DFT results

LaPrNd2O4Se3 in Amm2; HSE06 (remark: 4f levels left out); calculated band gap 2.16 eV
K2NiMnS4 in Fddd; HSE06; calculated band gap 0.00 eV
U(PO4)(OH) in Cmce; r²SCAN+U; calculated band gap 1.75 eV
MgFeRh2C in P4/mmm; HSE06; calculated band gap 0.00 eV
Ba3In2Si3 in Cmcm; r2SCAN; calculated band gap 0.00 eV
La4GeP2S in P2/m; HSE06; calculated band gap 0.00 eV
RbTlGeSe2S in C2/m; HSE06; calculated band gap 2.24 eV
CsTl2PuI6 in P1; HSE06; calculated band gap 2.49 eV
K3LuSb2O6 in P-3m1; HSE06; calculated band gap 3.71 eV
C24H14N2 in P21; HSE06; calculated band gap 2.96 eV
Tl2Cu2S3 in Pnma; r2SCAN; calculated band gap 0.26 eV
Ag2ReCl6 in R-3; HSE06; calculated band gap 2.53 eV
Cs3Pu3SbS8 in R-3m; HSE06; calculated band gap 0.00 eV
Rb2HAsO4·2H2O in P2_1/c; HSE06; calculated band gap 6.05 eV
MnPS3 in P-31m; HSE06; calculated band gap 2.94 eV [experiment: MnPS3 (monoclinic, C2/m): band gap = 3.0 eV]
RbCdRuBr6 in C2; HSE06; calculated band gap 1.97 eV
AuSnTe3 in P-1; HSE06; calculated band gap 0.00 eV
Li3Ni4SbO8 in C2/m; HSE06; calculated band gap 3.29 eV
C10H8N4O2 in P-1; HSE06; calculated band gap 2.92 eV
Ag3Bi3InS8 in R-3m; r2SCAN; calculated band gap 0.00 eV
VMn11Ga2Al2 in R-3m; r2SCAN; calculated band gap 0.00 eV
C6H12CuN4OS2 in Cc; HSE06; calculated band gap 3.63 eV
Tl6CdF8 in R-3; HSE06; calculated band gap 4.10 eV
CsSrSbBr6 in P312; HSE06; calculated band gap 3.77 eV
KSr2YBr8 in P2/m; HSE06; calculated band gap 5.34 eV
Ca2PBr in R-3m; HSE06; calculated band gap 2.30 eV
BiMnVO5 in P-1; r²SCAN+U; calculated band gap 1.42 eV [experiment: band gap = 1.8 eV (powder, diffuse reflectance)]
PdVF6 in P-1; HSE06; calculated band gap 3.12 eV
MgFeGe in P4/nmm; HSE06; calculated band gap 0.00 eV
Mn9Te8 in P1; HSE06; calculated band gap 0.36 eV
NaSmS2 in R-3m; HSE06 (remark: 4f levels left out); calculated band gap 3.11 eV
ScCoRuSn in F-43m; HSE06; calculated band gap 0.00 eV